{"compound": "PtMnS4", "space_group": "P2/m", "method": "r2SCAN+rVV10", "remark": "not the ground state; without LO-TO splitting", "top optical phonon [cm-1]": 359}
{"compound": "1T-niobium ditelluride", "system": "uniaxial strain ∥ [1-100]: -1%", "measured": "unstrained NbTe2 (monoclinic distorted 1T, C2/m): highest zone-centre phonon = 254.1 cm⁻¹ (Raman spectroscopy)", "method": "rev-vdW-DF2", "remark": "without LO-TO splitting", "top optical phonon [cm-1]": 253}
{"compound": "PbP", "space_group": "C2/m, No. 12", "method": "rVV10", "remark": "without LO-TO splitting", "top optical phonon [cm-1]": 431}
{"compound": "Mo₂Hf₂CN₂", "space_group": "Imm2, No. 44", "method": "r2SCAN meta-GGA", "remark": "without LO-TO splitting", "top optical phonon [cm-1]": 620}
{"compound": "Pt₂FeNb", "space_group": "P4/mmm, No. 123", "method": "DFT (PBEsol)", "remark": "without LO-TO splitting", "top optical phonon [cm-1]": 205}
{"compound": "Hg₇MgSSe₇", "space_group": "P3m1, No. 156", "system": "lattice parameters set to MgCd₇SSe₇ values", "method": "r2SCAN meta-GGA", "remark": "without LO-TO splitting", "top optical phonon [cm-1]": 297}
{"compound": "NbSc₂SiO₇", "space_group": "Cm, No. 8", "method": "DFT (PBEsol)", "remark": "without LO-TO splitting", "top optical phonon [cm-1]": 984}
{"compound": "CsK2Au3Bi2", "space_group": "R-3m", "system": "on the lattice of CsRb2Au3Bi2", "method": "DFT (PBEsol)", "remark": "without LO-TO splitting", "top optical phonon [cm-1]": 157}
{"compound": "Ba2Ag2SeTeBr2", "space_group": "P4mm", "method": "r2SCAN meta-GGA", "remark": "without LO-TO splitting", "top optical phonon [cm-1]": 153}
{"compound": "LiSO₃F (lithium fluorosulfonate)", "space_group": "C2/m, No. 12", "system": "(001)-plane biaxial strain: +1.5%, cell clamped out of plane", "method": "CHGNet 0.3.0+D3(BJ) (machine-learned potential)", "remark": "without LO-TO splitting", "top optical phonon [cm-1]": 1254}
{"compound": "GaBa₃N₃", "space_group": "P6₃/m, No. 176", "method": "DFT (PBEsol)", "remark": "without LO-TO splitting", "top optical phonon [cm-1]": 565}
{"compound": "AlPt₃", "space_group": "Pm-3m, No. 221", "system": "biaxial ε∥ = -3.6%, (001) plane", "method": "DFT-LDA", "remark": "without LO-TO splitting", "top optical phonon [cm-1]": 258}
{"compound": "B2PAs", "space_group": "P-4m2", "system": "+1.5% biaxial strain in the (100) plane, other dimensions held", "method": "PET-OMat-S (machine-learned potential)", "remark": "without LO-TO splitting", "top optical phonon [cm-1]": 726}
{"compound": "Ga₂ZnSTe₂Se", "space_group": "P1, No. 1", "system": "biaxial ε∥ = +1.6%, (100) plane", "method": "DFT (PBEsol)", "remark": "without LO-TO splitting", "top optical phonon [cm-1]": 307}
{"compound": "ordered GaAs₀.₈Sb₀.₂", "space_group": "R3m, No. 160", "method": "r2SCAN meta-GGA", "remark": "without LO-TO splitting", "top optical phonon [cm-1]": 271}
{"compound": "HfNi2Si2", "space_group": "I4/mmm", "system": "at 20 GPa", "method": "r2SCAN meta-GGA", "remark": "without LO-TO splitting", "top optical phonon [cm-1]": 598}